First-principles data

Calculations on orthorhombic PbTi$_{2}$O$_{5}$ in Pmmn with WC yield a volume of 13.2 Å^3/atom.

Calculations on cubic Li$_{6}$PO$_{5}$I in F$\bar{4}$3m with vdW-DF2 yield an enthalpy of formation of -2.36 eV atom⁻¹.

Calculations on orthorhombic silver sulphide in Cmcm with DFT-HSE06 (remark: doubtful: it relaxed to a cell whose proportions differ from the given one's by over 8%) yield a volume of 22.5 Å^3/atom. When Ag2S (P21/c) is measured, the volume is 18.90 Å³/atom (diffraction).

With r2SCAN0, we obtain for hexagonal lanthana in P$\bar{3}$m1 (+1.5% uniaxial strain parallel to [1$\bar{1}$00]) a calculated lowest direct band-gap energy E$_{dir}$ of 6.496 eV, a ΔE vs. the undeformed cell of 1.004 meV/atom and a uniaxial stress (tension positive) of 1.389 GPa. In the lab, La2O3 (C-form, Ia-3) shows an optical gap of 5.6 eV (film, onset of strong absorption, UV absorption edge).

Calculations on orthorhombic MgNi$_{5}$ in Cmmm with MACE-MPA-0 (machine-learned potential) yield a compression modulus of 142 GPa.

Calculations on Sn2HfGeN4 in Cm with DFT-r2SCAN yield a CBM effective mass of 0.50 m_e.

With HSE03, we obtain for orthorhombic B$_{4}$NAs$_{3}$ in Pmm2 a volume of 11.5 Å^3/atom.

Calculations on zincblende strontia with DFT-PBEsol yield a low-frequency dielectric constant of 7.1. Experiment gives SrO (Fm-3m) a static permittivity of 13.3 (273 K, at 2 MHz).

Calculations on orthorhombic CsLiAg$_{2}$Br$_{4}$ in I222 with DFT-r2SCAN yield a volume of 32.4 Å^3/atom.

With DFT-r2SCAN, we obtain for cubic Ni$_{4}$GaGe$_{3}$ in Im$\bar{3}$m a minimum optical phonon frequency ω$_{min}$ at the Γ point (imaginary modes negative) of 31.09 cm⁻¹.

With DFT-PBEsol, we obtain for monoclinic RbKPdBrCl$_{3}$ in Pm a low-frequency dielectric constant of 5.2.

With DFT-PBEsol, we obtain for monoclinic Ca$_{3}$P$_{2}$O$_{8}$ in C2/m (remark: doubtful: it relaxed to a cell whose proportions differ from the given one's by over 8%) a low-frequency dielectric constant of 34.3. When Ca3P2O8 (α, P21/c) is measured, the static permittivity is 9.4 (ceramic, microwave frequency, sintered 1500 C for 8 h).

Calculations on tetragonal MgHgS$_{2}$ in I$\bar{4}$2d with DFT-PBEsol yield a CBM effective mass of 0.17 m_e.

Calculations on tetragonal Zr$_{2}$As in I4/mmm (external pressure of 4 GPa) with r2SCAN+rVV10 yield a D(E) averaged from about 0.2 eV below to about 0.2 eV above E$_{F}$ of 0.542 states/eV per atom.

With DFT-HSE06, we obtain for monoclinic GePbSi$_{2}$C$_{3}$Sn in Cm an enthalpy of formation of 0.67 eV atom⁻¹.

With DFT (LDA), we obtain for monoclinic stannous bromide in C2/m (+1.5% uniaxial strain parallel to [100]) (remark: without LO-TO splitting) a top zone-centre optical mode of 160 cm⁻¹.

With r2SCAN+SOC, we obtain for cubic TiPdZnAl in F$\bar{4}$3m a D(E) averaged from about 0.2 eV below to about 0.2 eV above E$_{F}$ of 0.461 states/eV per atom and a Fermi-surface average of v$_{F}$ of 4.325 10⁵ m/s.

Calculations on 4H-silicon carbide ((11$\bar{2}$0) in-plane biaxial strain of -1.5%, no out-of-plane cell relaxation) with DFT-HSE06 yield a calculated lowest direct band-gap energy E$_{dir}$ of 4.417 eV. When unstrained SiC (cubic, F-43m) is measured, the smallest direct gap is 6.0 eV (300 K).

With DFT-r2SCAN, we obtain for wurtzite ZnO in P63mc (remark: without LO-TO splitting) a top zone-centre optical mode of 544 cm⁻¹. As measured, it has a highest zone-centre phonon of 552 cm⁻¹ (the silent B1 mode, at 10 K, by inelastic neutron scattering, on a single crystal).

With DFT-PBEsol, we obtain for Sn2Cd2ZnTe5 in R3m a CBM effective mass of 0.58 m_e.

Calculations on bcc molybdenum ([110] axis strained by +1%, remaining dimensions unchanged) with HLE17 yield a D(E) averaged from about 0.2 eV below to about 0.2 eV above E$_{F}$ of 0.746 states/eV per atom and a Fermi-surface average of v$_{F}$ of 7.553 10⁵ m/s.

Calculations on monoclinic GeSi$_{4}$C in Cm with PET-OMAD-S (machine-learned potential) yield a Debye temperature Θ$_{D}$ from the average sound velocity of 582.5 K.

With DFT-HSE06, we obtain for tetragonal barium peroxide in I4/mmm (-1% uniaxial strain parallel to [100]) a calculated lowest direct band-gap energy E$_{dir}$ of 3.902 eV.

With DFT-r2SCAN, we obtain for cubic Pt$_{4}$Mg$_{3}$In$_{5}$ in P$\bar{4}$3m a crystal density of 9.293 g/cm3, a ⟨d$_{NN}$⟩ of 2.746 Å, a lattice constant a of 6.342 Å, a mean interatomic distance between indium and its 4 nearest neighbouring atoms of 2.746 Å and a mean interatomic distance between magnesium and its 4 nearest neighbouring atoms of 2.746 Å.